At the MS-B86bl level, C40 VSi2 [P6222] (+0.5% biaxial strain in the (11-20) plane) shows a V/N of 12.7 Å^3/atom. As measured, unstrained VSi2 (P6422) has a volume of 12.82 Å³/atom (diffraction).